With HSE, we obtain for FeMn<sub>5</sub> (P-62m, no. 189) a lowest ω<sub>opt</sub>(Γ) (< 0 if imaginary) of -772.8 cm⁻¹.

Calculations on CsHS (P2<sub>1</sub>/m, no. 11) with AFQMC yield a cohesive energy per atom of 2.993 eV atom⁻¹.

With Stillinger-Weber (force field), we obtain for ordered Zn<sub>0.5</sub>Cd<sub>0.25</sub>Hg<sub>0.25</sub>S<sub>0.75</sub>Se<sub>0.25</sub> (Pm, no. 6) (+2.4% biaxial strain in (001), no Poisson relaxation) (remark: without LO-TO splitting) an ω<sub>max</sub>(Γ) of 418 cm⁻¹.

With r2SCAN+SOC, we obtain for W<sub>3</sub>Ta<sub>2</sub>Nb (P2/m, no. 10) a density of states within about 0.2 eV of the Fermi energy of 0.771 states/eV per atom.

Calculations on ordered W<sub>0.5</sub>Mo<sub>1.5</sub>Nb (Amm2, no. 38) with GGA-PBEsol yield an incompressibility of 254 GPa.

Calculations on AuAg<sub>2</sub>Na<sub>3</sub>Cl<sub>6</sub> (C2/m, no. 12) with HSE yield an electron effective mass m* of 0.56 m_0.

Calculations on TiLiNO (Pmmn, no. 59) with GGA-PBEsol (remark: doubtful) yield an ε(0) of 116.7.

Calculations on AlGa<sub>2</sub>PdPt<sub>2</sub>Ti<sub>3</sub> (Amm2, no. 38) with LDA (remark: doubtful: it includes the strain energy of another functional's geometry) yield a formation energy of -0.82 eV atom⁻¹.

With HSE, we obtain for Al<sub>2</sub>ZnGeO<sub>6</sub> (R3, no. 146) a calculated energy gap of 5.55 eV.

Calculations on purple plague (AuAl2) (Fm-3m) (-0.5% biaxial strain in the (111) plane) with HSEsol+SOC yield a lowest ω<sub>opt</sub>(Γ) (< 0 if imaginary) of 238.5 cm⁻¹.

With rev-vdW-DF2, we obtain for SnZnS<sub>2</sub> (Pmc2<sub>1</sub>, no. 26) a calculated energy gap of 0.00 eV.

Calculations on HfZrCuZn (P4mm) with optB88-vdW yield a density of states within about 0.2 eV of the Fermi energy of 0.947 states/eV per atom and a mean Fermi speed of 2.400 10⁵ m/s.

Calculations on Al4NSb3 (I-42m) (+3% uniaxial strain along [110]) with r2SCAN-L yield a calculated direct gap E<sub>g</sub>,dir of 0.487 eV.

With GGA-PBEsol, we obtain for beta-BeO a volume per atom of 7.1 Å^3/atom. Measurements on it find a volume of 6.97 Å³/atom (diffraction).

With GGA-PBEsol, we obtain for MgCd4O5 (I4/m) (remark: without LO-TO splitting) an ω<sub>max</sub>(Γ) of 421 cm⁻¹.

Calculations on AuF2 (Cmce) (+2% uniaxial strain along [001], other dimensions held) with r2SCAN+D3(BJ) yield a mean nearest-neighbour distance of 2.090 Å, a shortest F nearest-neighbour distance of 2.090 Å and a longest center-to-vertex distance in the F coordination polyhedron of 2.090 Å.

Calculations on PbAg<sub>2</sub>BeTe<sub>3</sub>Se (P1, no. 1) with PET-OMAD-S (machine-learned potential) (remark: without LO-TO splitting) yield an ω<sub>max</sub>(Γ) of 469 cm⁻¹.

With LDA, we obtain for In3Ga2Al2As7 (I-4m2) a formation energy of -0.31 eV atom⁻¹.

With GGA-PBEsol, we obtain for D03-ordered AlFe<sub>3</sub> (under biaxial strain of +3.6% in the (111) plane) a volume per atom of 12.0 Å^3/atom.

Calculations on CaAgPO4 (I-4) with r²SCAN (remark: without LO-TO splitting) yield an ω<sub>max</sub>(Γ) of 1009 cm⁻¹.

Calculations on MoRh (P4/mmm) with r2SCAN+SOC yield a density of states within about 0.2 eV of the Fermi energy of 0.489 states/eV per atom.

Calculations on NbAl (Cmcm) with r²SCAN yield a lowest ω<sub>opt</sub>(Γ) (< 0 if imaginary) of 125.7 cm⁻¹.

With r²SCAN, we obtain for Na2In3Br2Cl3 (Cm) (remark: doubtful) a directional harmonic mean hole mass ⟨1/m<sub>h</sub>*⟩⁻¹ of 1.768 m_0.

With rVV10, we obtain for ordered In<sub>0.5</sub>Ga<sub>0.5</sub>S<sub>0.75</sub>Se<sub>0.25</sub> (Cm, no. 8) (under biaxial strain of +2% in the (100) plane) a lowest ω<sub>opt</sub>(Γ) (< 0 if imaginary) of 50.83 cm⁻¹.